compound  symmetry  case  functional  remark  result  experiment
Ru2CoNi2Si10  No. 160  at 4 GPa  r2SCAN meta-GGA  -  volume change -2.087 %  -
AlSi2O6  C222  -  GGA-PBEsol  -  a-axis lattice constant 5.097 Å; unit cell dimension b 9.193 Å; lattice constant c 5.797 Å; mass density 2.190 g/cm3; ⟨dNN⟩ 1.626 Å  -
NiClI  -  isolated sheet  GGA-PBEsol  -  a-axis lattice constant 3.662 Å; ⟨dNN⟩ 2.496 Å; thickness between the outermost atoms 2.762 Å; distance from chlorine to the closest atom in its first coordination shell 2.429 Å; longest Cl–X distance (X = first-shell neighbor) 2.429 Å  -
zirconium tetraiodide  No. 15  -2.25% isotropic strain within the (001) plane  PBE+D3(BJ)  -  a-axis lattice constant 13.19 Å; unit cell dimension b 8.076 Å; lattice constant c 7.117 Å; mass density 5.247 g/cm3; ⟨dNN⟩ 2.778 Å; distance from zirconium to the closest atom in its first coordination shell 2.708 Å  unstrained ZrI4 (phase not stated): density 4.793 g/cm³
cubic barium zirconate  -  -0.8% isotropic strain within the (110) plane  GGA-PBE  without LO-TO splitting  maximum zone-center phonon frequency (no LO-TO splitting) 493 1/cm  unstrained BaZrO3 (cubic perovskite, Pm-3m): highest zone-centre phonon 516 cm⁻¹ (single crystal, infrared reflectivity with Kramers-Kronig analysis)
IrCu4Al7  No. 47  -  MACE-MPA-0 (machine-learned potential)  -  bulk modulus B0 110 GPa  -
LiCuCl2  No. 166  -  r2SCAN meta-GGA  -  computed Eg (direct) 2.694 eV  -
ZrW2N3  C2/m  -  GGA-PBE  -  mean distance between the tungsten site and the 6 closest atoms 2.208 Å  -